{"formula": "Pt3SSe2Te3", "sg": "Cm, No. 8", "case": "freestanding sheet, N = 2 layers", "xc": "DFT-HSE06", "calculated band gap [eV]": 0.0}
{"formula": "Bi2Sb4SeTe8", "sg": "Cm", "case": "sheet, 2 layers", "xc": "HSE06+D3", "calculated band gap [eV]": 0.8}
{"formula": "fluorite protactinium dioxide (110)", "case": "film 9.5 angstroms in thickness", "xc": "HISS", "calculated band gap [eV]": 0.0}
{"formula": "Hg3CdTe4 (11-20)", "sg": "R3m, No. 160", "case": "film 9.2 angstroms in thickness", "xc": "HISS", "remark": "doubtful: the cells may differ in a second way, such as a distortion that only some of them made, so their differences needn't come from the stated change", "calculated band gap [eV]": 1.7}
{"formula": "La2NiGaSi2", "sg": "Imm2", "xc": "HSE03", "calculated band gap [eV]": 0.0}
{"formula": "NbCoGe2 (100)", "sg": "P4/nmm, No. 129", "case": "film 5.5 angstroms in thickness", "xc": "DFT-HSE06", "calculated band gap [eV]": 0.0}
{"formula": "TlCs2Cl5", "sg": "I4mm, No. 107", "xc": "r2SCANh", "calculated band gap [eV]": 3.5}
{"formula": "LaCoN3", "sg": "P-1", "case": "(100) surface, 4.0 Å film", "xc": "DFT-PBEsol", "calculated band gap [eV]": 0.3}
{"formula": "strontium orthogermanate (010)", "sg": "Fddd, No. 70", "case": "film 13.0 angstroms in thickness", "xc": "DFT-HSE06", "calculated band gap [eV]": 4.1}
{"formula": "CuNb2", "case": "(001) thin film, thickness of about 9 Å, with substitution of the outermost Nb by Cr", "xc": "HISS", "calculated band gap [eV]": 0.0}
{"formula": "GaInP2 (11-20)", "sg": "R-3m, No. 166", "case": "film 9.9 angstroms in thickness", "xc": "DFT-PBEsol", "calculated band gap [eV]": 0.6, "lab value": "bulk GaInP2 (alloy, F-43m): band gap 1.9 eV (295 K)"}
{"formula": "zinc selenide", "sg": "C2, No. 5", "xc": "PBEsol0", "calculated band gap [eV]": 2.0, "lab value": "ZnSe (F-43m): band gap 2.82 eV"}
{"formula": "TiAlN", "sg": "I-4m2", "case": "(100) surface, 6.2 Å film", "xc": "DFT-HSE06", "calculated band gap [eV]": 0.0}
{"formula": "Sn8Cu2Au3Pd", "sg": "Pm, No. 6", "xc": "DFT-HSE06", "calculated band gap [eV]": 0.0}
{"formula": "Ba4SiGe (11-20)", "sg": "R-3m, No. 166", "case": "film 11.1 angstroms in thickness", "xc": "DFT-HSE06", "calculated band gap [eV]": 0.3}
{"formula": "IrMg2Si2 (100)", "sg": "P4/mbm, No. 127", "case": "film 12.4 angstroms in thickness", "xc": "DFT-HSE06", "calculated band gap [eV]": 0.0}
{"formula": "SnRhTe", "sg": "P21/c, No. 14", "xc": "HISS+SOC", "calculated band gap [eV]": 0.7}
{"formula": "InAg2Ca", "case": "(10-10) thin film, roughly 8 angstroms thick, using the ordered phase's crystallographic axes, outermost silver atoms replaced by copper", "xc": "DFT-PBEsol", "calculated band gap [eV]": 0.0}
{"formula": "nickel selenide", "case": "(110) thin film, ~9 Å thick", "xc": "DFT-HSE06", "calculated band gap [eV]": 0.0}
{"formula": "InAuYb (10-10)", "sg": "P-62m, No. 189", "case": "film 20.2 angstroms in thickness", "xc": "DFT-HSE06", "calculated band gap [eV]": 0.0}
{"formula": "PtMnSe2S2", "sg": "P2/m, No. 10", "xc": "DFT-r2SCAN", "remark": "not the ground state", "calculated band gap [eV]": 0.0}
{"formula": "Zn3HgSTe3 (010)", "sg": "Amm2, No. 38", "case": "film 21.2 angstroms in thickness", "xc": "DFT-HSE06", "calculated band gap [eV]": 1.0}
{"formula": "CsYbI3", "sg": "Pnma", "case": "(001) surface, 8.3 Å film", "xc": "DFT-HSE06", "remark": "4f levels left out", "calculated band gap [eV]": 4.8}
{"formula": "lanthanum diarsenide (001)", "sg": "P21/c, No. 14", "case": "film 10.2 angstroms in thickness", "xc": "DFT-HSE06", "calculated band gap [eV]": 0.7}